Calculated properties

AlIn3P4 [P-43m] / WC / formation energy from the elements: -0.29 eV per atom
In7AlP3Sb5 [P3m1], +0.8% biaxial strain in the (0001) plane / vdW-DF2 / total energy per atom referenced to zero strain: 1.039 meV atom⁻¹ / average in-plane normal stress (+ tensile, − compressive): 0.571 GPa
δ′-NbN / PBE / unit cell dimension a: 2.982 Å / lattice parameter c: 5.564 Å / crystal density: 8.286 g/cm^3 / average distance from each atom to its closest neighbor: 2.213 Å / shortest N–neighbor distance in the first coordination shell: 2.213 Å / longest N–X distance (X = first-shell neighbor): 2.213 Å [experiment: a = 2.965, c = 5.535 Å (δ', hexagonal); NbN (δ, cubic, B1 (rock-salt), Fm-3m): density 8.2 g/cm³ (directly measured density)]
hexagonal diamond Si [P63/mmc] / HSE06 / computed direct gap E_g,dir: 1.724 eV [experiment: Si (phase not stated): smallest direct gap 3.4 eV (4.2 K, at Γ point)]
HgTe [F-43m] / LDA / unit cell dimension a: 6.435 Å / crystal density: 8.179 g/cm^3 / average distance from each atom to its closest neighbor: 2.787 Å [experiment: a = 6.453 Å (zincblende, 300 K), density 8.12 g/cm³ (zincblende, calculated from unit cell)]
LiAu6Cd [P4/mmm] / PBEsol / atomic volume: 16.7 A^3/atom
BaTiO3 [Amm2], -1.5% strain applied along the [010] axis / rigid-ion Morse (force field) (remark: doubtful) / softest optical mode frequency at q = 0 (negative if unstable): 190.0 cm⁻¹
K2NiO2 [I4/mmm] / PBEsol / unit cell dimension a: 3.918 Å / lattice parameter c: 12.63 Å / crystal density: 2.892 g/cm^3 / average distance from each atom to its closest neighbor: 2.093 Å / shortest O–neighbor distance in the first coordination shell: 1.684 Å / longest O–X distance (X = first-shell neighbor): 1.684 Å [experiment: a = 3.953, c = 12.853 Å]
Ru2PtCuAl [I4mm] / PBE / atomic volume: 13.7 A^3/atom
CdZnTe2 [R3m] / GLLB-SC / hole effective mass m_h* harmonically averaged over directions: 0.209 m_e
Sc2InN3 [P-3m1], biaxially strained by -2% in the (10-10) plane / HSEsol / computed VBM–CBM gap: 1.75 eV
SnZn5S6 [P3m1] / PBE / crystal density: 4.033 g/cm^3 / average distance from each atom to its closest neighbor: 2.385 Å / unit cell dimension a: 3.869 Å / lattice parameter c: 20.26 Å / mean bond length between the Sn site and its 4 nearest neighbours: 2.794 Å